Formula, Space group, Case, Theory, Remark, Result, experiment
TiSSe, -, sheet, PET-OMat-S (machine-learned potential), without LO-TO splitting, highest optical phonon frequency at Γ 360 cm-1, -
W3PtS5Se3, P3m1, -, r²SCAN+D3(BJ), -, "crystal density 8.287 g/cc; mean NN distance 2.442 Å; a 3.243 Å; unit cell dimension c 25.16 Å; ⟨d_NN⟩ (Pt site, 6-fold coordination) 2.486 Å", -
ordered Ga0.5Al0.5P0.375As0.625, Pm, +1.6% uniaxial strain parallel to [010], DFT (PBEsol), -, mean atomic volume 22 Å³/atom, -
3C-silicon carbide, F-43m, -, HSE06@PBE, -, "calculated direct gap E_g,dir 5.755 eV", "smallest direct gap 6.0 eV (cubic, 300 K)"
indium(I) bromide, -, two-dimensional (2D) nanosheet, DFT (PBE), -, reciprocal of the direction-averaged inverse hole effective mass 0.484 m_0; mean in-plane stiffness (2D Young's modulus) 11.95 N/m, -
Ti6Ni7Ga16, Fm-3m, pressurized to 3 GPa, DFT (PBE), -, calculated band gap 0.0 eV, -
ZrW2MoSe8, P-6m2, -, DFT (PBE), -, DOS near E_F (about ±0.4 eV) 0.188 states/eV per atom, -
beta-triniobium octabromide, -, +2% (0001) biaxial strain, PBE+D3(BJ), doubtful: the gap is so narrow that the bands may be crossed or inverted, calculated band gap 0.1 eV, "unstrained Nb3Br8 (layer-dimerized low-temperature phase, R-3m): optical gap 0.37 eV (single crystal, FTIR transmission spectroscopy)"
sodium tellurite, Pma2, +0.75% uniaxial strain parallel to [100], DFT (PBEsol), -, electron effective mass 0.98 m_0, -
SnPbSi2Ge4, I-4, +1% (001) biaxial strain, hybrid DFT (HSE06), -, calculated band gap 0.4 eV, -
Sc8InGaAl2N12, P-1, -1.5% biaxial strain in the (001) plane, DFT (r2SCAN), -, lowest q = 0 optical phonon frequency ν_opt (minus sign if imaginary) 135.9 cm-1, -
SnZnO2, Aem2, -, HSE06@PBE, -, "calculated direct gap E_g,dir 2.821 eV", -
LaScSi2O7, C2, "+2.4% biaxial strain in the (010) plane, other dimensions held", DFT (PBEsol), -, calculated band gap 4.3 eV, -
titanium dioxide, P3221, -, DFT (r2SCAN), -, heat of formation -3.2 eV/atom, "TiO2 (orthorhombic): formation enthalpy -912 kJ/mol, or -3.15 eV/atom (293 K)"
Cd2ZnS3, Imm2, at 6 GPa, HSE06@PBE, -, calculated band gap 2.4 eV, -
A15 Mo3Ga, Pm-3n, +2.25% (001) biaxial strain, DFT (PBE), -, crystal density 9.414 g/cc; mean NN distance 2.565 Å; shortest Ga–neighbor distance in the first coordination shell 2.761 Å; maximum distance from Ga to its first-shell neighbors 2.834 Å; strain along the (001) plane normal -1.314 %, -
ordered ZnIn0.5Al1.5O4, R-3m, under +3.6% shear between [1-100] and [0001], PBE+D3(BJ), -, electron effective mass 0.30 m_0, -
WMoS2Te2, Pm, -0.8% uniaxial strain along [010], vdW-DF-cx, -, DOS near E_F (about ±0.4 eV) 0.326 states/eV per atom, -
Zn2PBr, P-6m2, -, rev-vdW-DF2, -, mean atomic volume 28 Å³/atom, -
CuCoAl, Pmmm, at the lattice parameters of CuRhAl, DFT (PBEsol), -, K_0 69 GPa, -
tin selenide, -, two-dimensional (2D) nanosheet, HSE06@PBE, -, ionization potential 4.3 eV, -
CeOS, -, sheet, DFT (PBEsol), doubtful: the smearing may have much effect on the result, ionization potential 6.1 eV, -
ZrMn6Si6, P6/mmm, -, DFT (PBE), -, a 4.976 Å; unit cell dimension c 7.849 Å, -
HfZrVN3, Imm2, -1% (001) biaxial strain, DFT (PBEsol), -, DOS near E_F (about ±0.2 eV) 0.481 states/eV per atom; degree of spin polarisation around E_F 18.26 %; highest spin magnetic moment among all atomic sites 0.991 μ_B; strain energy 3.518 meV per atom; ⟨σ_∥⟩ (tension positive) -5.021 GPa, -